formula, symmetry, measured, method, modulus of rigidity [GPa], Young's modulus E [GPa]
AgAlTeSe, "Cc, monoclinic", -, r2SCAN+rVV10, 17, 46
huntite-type terbium aluminium borate, -, -, r²SCAN, 90, 237
Sc3Se, "P-6m2, hexagonal", -, r²SCAN, 43, 106
TaOsB, "Pmma, orthorhombic", -, r2SCAN+rVV10, 143, 375
Ta3GaC2, P63/mmc, -, r²SCAN, 160, 394
Sc2AsTe, "R-3m, rhombohedral", -, r²SCAN, 52, 127
Sc3AlB4, "Pmmm, orthorhombic", -, r²SCAN, 141, 320
La8Hf15FeIr16, "P-4m2, tetragonal", -, GGA-PBEsol, 33, 92
Dy2Nb3Si4, "P21/c, monoclinic", -, r²SCAN, 102, 249
dipotassium trimolybdate, "C2/c, monoclinic", -, r²SCAN, 10, 27
NaAlSi3O8, "P-1, triclinic", "shear modulus 36 GPa (Hill average of elastic constants from surface acoustic waves), Young's modulus 71.3 GPa (Na-feldspar)", r²SCAN, 37, 92
SrSn3Se4, "R-3m, rhombohedral", -, r2SCAN+rVV10, 30, 77
K2B2S7, "C2/c, monoclinic", -, r2SCAN+rVV10, 12, 31
C15 HfW2, "Fd-3m, cubic", -, r²SCAN, 103, 268
CoAl7Si8O28, "P1, triclinic", -, r²SCAN, 85, 212
La2NiIr2, Cmce, -, r²SCAN, 19, 55
Sc2TiRe3, "R-3m, rhombohedral", -, r²SCAN, 59, 159
BiCo2O6, "P-31m, trigonal", -, r2SCAN+rVV10, 90, 223
stannite Cu2HgGeTe4, "I-42m, tetragonal", -, r²SCAN, 22, 59
ScCu4In, "F-43m, cubic", -, r²SCAN, 68, 172
Ni3Pt2Sn4, "P3m1, trigonal", -, r²SCAN, 56, 149
NaNdFeWO6, "P21, monoclinic", -, r2SCAN+U, 54, 142
Ti6C5, C2/m, -, r²SCAN, 173, 409
CaAg2O4, "I41/a, tetragonal", -, r2SCAN+U, 49, 129